Q: What does r2SCAN give for YGaN2 [R-3m, #166]?
A: The calculated band gap is 1.96 eV.

Q: What does HSE06+D3 give for C6H11Cl3O2 [P21/c]?
A: The shortest distance from O to its first shell of neighbours is 0.979 Å and the longest distance from O to its first shell of neighbours is 0.988 Å.

Q: What does r2SCAN+rVV10 give for C6H16CoN10O8 [P-1, #2] (+3.6% biaxial strain parallel to (001))?
A: The largest spin moment on one atom is 2.680 μB.

Task: estimate the vdW-DF-cx result for Na4IrS4 [C2/m] (remark: not the ground state).
Answer: calculated band gap 0.00 eV

Task: estimate the PBEsol result for LuCoGa5 [P4/mmm].
Answer: volume 16.2 Å³/atom

Q: What does MGGAC give for ordered Ba0.75Ca0.25O [Cmmm, #65]?
A: The hole mass (harmonic mean over directions) is 0.993 m_e.

Q: What does HSE06 give for Pd4Cu3Sn2 [C2/m] (+2% biaxial strain in the (100) plane, other dimensions held)?
A: The density of states within about 0.2 eV of the Fermi level is 0.223 states/eV per atom, the energy relative to the unstrained cell is 11.67 meV/atom and the mean in-plane stress, positive in tension is 5.807 GPa.

Q: What does TASK give for Al2SeSCl2 [Pm, #6] (+2.4% uniaxial deformation along [010])?
A: The calculated smallest direct gap is 5.106 eV.

Task: estimate the MACE-MPA-0 (machine-learned potential) result for TaAg6Sb [P4/mmm].
Answer: bulk modulus 82 GPa

Task: estimate the r2SCAN result for MgZn4S4Se [Imm2, #44].
Answer: formation energy -1.08 eV/atom

Task: estimate the PBEsol result for Nb4WCr3N4 [Amm2, #38] (+1% uniaxial deformation along [100]).
Answer: density of states within about 0.4 eV of the Fermi level 0.381 states/eV per atom, energy relative to the unstrained cell 1.598 meV/atom and uniaxial stress, positive in tension 4.479 GPa

Q: What does BEEF-vdW give for CrRu2ZnHg [Pmmn]?
A: The density of states within about 0.4 eV of the Fermi level is 0.869 states/eV per atom.

Q: What does PBEsol give for Rb3NiO2 [P42/mnm] (+0.75% uniaxial strain along [110])?
A: The volume is 23.6 Å³/atom.

Task: estimate the HSE06 result for Cu3Mo13 [Amm2, #38] (shear strain of +2.25% between the [100] and [001] directions).
Answer: density of states within about 0.4 eV of the Fermi level 0.585 states/eV per atom

Q: What does HSE12 give for In4GaB2P7 [Imm2, #44] (+1% biaxial strain parallel to (010))?
A: The onset of strong absorption (10 per μm) is 2.908 eV, the reflectance at 589 nm is 29.72 %, the refractive index at 589 nm is 3.395, the extinction coefficient at 589 nm is 0.079, the refractive index at 193 nm is 2.144 and the extinction coefficient at 193 nm is 3.037.

Q: What does HSE06 give for Na2CdBr4 [Cmmm, #65] (-1.5% uniaxial deformation along [001])?
A: The calculated smallest direct gap is 4.385 eV, the median energy of the optical transitions is 9.515 eV, the energy relative to the unstrained cell is 0.914 meV/atom and the uniaxial stress, positive in tension is -0.476 GPa.

Task: estimate the MACE-MPA-0 (machine-learned potential) result for HfNb5WN7 [I4mm].
Answer: shear modulus (Hill average) 109.1 GPa, Young's modulus (Hill average) 293.1 GPa, elastic constant C11 482.4 GPa, elastic constant C12 323.5 GPa, elastic constant C13 200.6 GPa and elastic constant C33 435.1 GPa

Task: estimate the PET-OMat-S (machine-learned potential) result for AgSi2AsP2 [Cc, #9].
Answer: formation energy -0.08 eV/atom

Q: What does Tersoff (force field) give for Si5C [P2/m, #10] (-1.5% biaxial strain parallel to (001))?
A: The volume is 15.8 Å³/atom.

Q: What does r2SCAN+SOC give for Y4BSeS2 [P2/m]?
A: The density of states within about 0.4 eV of the Fermi level is 0.276 states/eV per atom.

Task: estimate the LDA result for In6AlAs2P5 [Cm, #8] (remark: doubtful: it includes the strain energy of another functional's geometry).
Answer: formation energy -0.25 eV/atom

Task: estimate the AM05 result for CsRb2MnO4 [I-42m, #121] (1 GPa).
Answer: largest spin moment on one atom 1.535 μB

Measurements on YCu (Pm-3m) find a formation enthalpy of -39 kJ/mol, or -0.2 eV/atom.
Q: What does MACE-MPA-0 (machine-learned potential) give for YCu [Cmcm]?
A: The formation energy is -0.26 eV/atom.

Task: estimate the PBEsol result for RuFeNi4 [Pmmm, #47].
Answer: density 9.815 g/cm³, mean distance to the nearest neighbour 2.466 Å, lattice constant a 2.514 Å, lattice constant b 3.523 Å, lattice constant c 7.481 Å and mean distance from the Ni site to its 12 nearest neighbours 2.500 Å

Q: What does PBEsol give for MgZn6Te7 [R3m, #160] (+0.75% biaxial strain parallel to (11-20))?
A: The calculated band gap is 1.16 eV.

Q: What does r2SCAN give for Fe8Co4SnGe3 [P-43m, #215]?
A: The density of states within about 0.4 eV of the Fermi level is 0.641 states/eV per atom, the spin polarisation near the Fermi level is -41.05 %, the shear modulus (Hill average) is 74.84 GPa, the Young's modulus (Hill average) is 195.2 GPa, the elastic constant C11 is 209.4 GPa and the elastic constant C12 is 144.8 GPa.

Task: estimate the WC result for Nb3Si5C8 [P3m1, #156] (8 GPa).
Answer: density of states within about 0.4 eV of the Fermi level 0.346 states/eV per atom

Task: estimate the r2SCAN+D3(BJ) result for VRh8 [I4/mmm, #139].
Answer: formation energy -0.19 eV/atom

Task: estimate the HSE06 result for Na3ClBr2 [P-3m1].
Answer: elastic constant C33 36.45 GPa, elastic constant C44 14.66 GPa, Poisson's ratio (Hill average) 0.252, longitudinal speed of sound in a polycrystal 3.683 km/s, transverse speed of sound in a polycrystal 2.122 km/s and elastic Debye temperature 238.6 K

Q: What does LDA give for LiHf2Cl6 [P-31m, #162]?
A: The density of states within about 0.2 eV of the Fermi level is 0.729 states/eV per atom.

Task: estimate the SCAN result for K5CuAs2 [R-3m, #166] (remark: doubtful: it includes the strain energy of another functional's geometry).
Answer: formation energy -0.44 eV/atom

Q: What does r2SCAN give for NiPdIn2 [Pmm2, #25] (-1% biaxial strain parallel to (001))?
A: The calculated band gap is 0.00 eV.